Simulation summary

C3 Ge2 Si5 in #44, +2% biaxial strain in the (001) plane
functional: PBEsol
V/N: 14.1 Å3/atom

Ge1 N8 Si5 in #166, +1.6% biaxial strain in the (0001) plane
functional: PBE
V/N: 9.0 Å3/atom

Ba2 Hf1 O6 Zr1 in #123, -1% uniaxial strain along [110]
functional: SevenNet-0 (machine-learned potential)
V/N: 15.0 Å3/atom

La4Zr3O12 in R-3
functional: PET-MAD-S 1.6 (machine-learned potential)
V/N: 13.7 Å3/atom

brannerite-type CuV2O6 in C2/m
functional: SevenNet-0 (machine-learned potential)
remark: not the ground state
V/N: 12.8 Å3/atom

Au1 Li1 O8 Re2 in #82
functional: PBEsol
V/N: 13.1 Å3/atom

As1 Bi1 Cl1 Cu1 in #160, at 2 GPa
functional: PBE+D3(BJ)
V/N: 25.3 Å3/atom

willemite-II Si₃N₄, -1.5% uniaxial strain along [001]
functional: non-SCC DFTB (tight binding)
V/N: 9.5 Å3/atom
experiment: unstrained Si3N4 (P63/m): volume 10.39 Å³/atom (150 K, diffraction)